DFT results

Formula  Symmetry  Case  Theory  Remark  Result  experiment
LiZrNO  #59  -  r2SCAN-L  -  theoretical smallest valence-to-conduction band gap at the same k-point 1.998 eV  -
RbMg$_{3}$CdP$_{3}$ (rubidium magnesium cadmium phosphide)  #25  fixed CsMg$_{3}$CdP$_{3}$ cell  r2SCAN meta-GGA  -  Voigt–Reuss–Hill shear modulus 12.93 GPa; VRH Young's modulus 33.51 GPa; Poisson's ratio (Hill) 0.296; polycrystalline longitudinal sound velocity 3.875 km/s; S-wave velocity of the polycrystalline material 2.085 km/s  -
Pb3CdSe4  I4/mmm  at 4 GPa  GGA-PBEsol  -  average volume per atom 25.2 Å^3/atom  -
PtGe$_{4}$ (platinum germanide)  #152  -  DFT-LDA  doubtful: the average over energy may be far from the value at the Fermi level itself, and can even change the other way  DOS near E$_{F}$ (about ±0.4 eV) 0.266 states/eV per atom  -
Au3TaSe4  P-43m  -  HSE06 hybrid DFT  -  theoretical electronic band gap 1.26 eV  -
ScAgGa intermetallic  #189  -  r2SCAN meta-GGA  -  average volume per atom 18.4 Å^3/atom  -
LuRuZn$_{4}$ intermetallic  #216  -  HSE06 hybrid DFT  without LO-TO splitting  maximum zone-center phonon frequency (no LO-TO splitting) 314 cm^-1  -
ZrTa2SnSe8  P2/m  -  r2SCAN+rVV10  -  average volume per atom 24.7 Å^3/atom  -
Ni$_{3}$Ag$_{3}$Ga$_{2}$ intermetallic  #47  -  HSE06 hybrid DFT  -  DOS near E$_{F}$ (about ±0.2 eV) 0.239 states/eV per atom; Voigt–Reuss–Hill shear modulus 51.66 GPa; VRH Young's modulus 137.1 GPa; Poisson's ratio (Hill) 0.327; polycrystalline longitudinal sound velocity 4.598 km/s; S-wave velocity of the polycrystalline material 2.331 km/s  -
Sr$_{2}$HfNiO$_{6}$ (strontium hafnium nickel oxide)  #123  biaxially strained by -2.25% in the (110) plane  PBEsol+DMFT  -  largest lasting magnetic moment of any d shell in the paramagnetic regime 0.192 μ_B; largest equal-time local magnetic moment of any d shell 1.230 μ_B; quasiparticle mass enhancement factor m*/m$_{b}$ 1.167  -
ordered Hf$_{0.75}$Ti$_{0.25}$P  #156  -  r2SCAN meta-GGA  -  enthalpy of formation -1.40 eV per atom  -
C$_{18}$H$_{16}$N$_{4}$O$_{2}$  #2  at p = 4 GPa  rVV10  -  average volume per atom 7.6 Å^3/atom  C18H16N4O2 (P-1) at ambient pressure: volume = 9.82 Å³/atom (293 K, diffraction)